| crystal | symmetry | case | functional | remark | volume per atom [Å^3/atom] | observed |
|---|---|---|---|---|---|---|
| Ga2Ti6N | P-3m1, #164 | - | r²SCAN | - | 15 | - |
| NiCo3La4Ca2 | Cm, #8 | - | MACE-MPA-0 (machine-learned potential) | doubtful: it relaxed to a cell whose proportions differ from the given one's by over 8% | 27 | - |
| K2Pb2S3 | C2/m | - | LC-ωPBE | - | 32 | - |
| Co4Fe3Ge | P4/mmm, #123 | pressurized to 4 GPa | r²SCAN | - | 11 | - |
| rutile GeO2 | P4_2/mnm, #136 | -0.8% [001] uniaxial strain | SevenNet-l3i5 (machine-learned potential) | - | 10 | unstrained GeO2 (P42/mnm): volume = 9.23 Å³/atom (diffraction) |
| Ga2SiS | I-42d | - | PET-OMat-S (machine-learned potential) | - | 22 | - |
| Hf3S3Se2Te | R3, #146 | - | r2SCAN+D3(BJ)-ATM+SOC | - | 25 | - |
| K4IClBr2 | I-4, #82 | under biaxial strain of +0.75% in the (001) plane | GGA-PBEsol | - | 49 | - |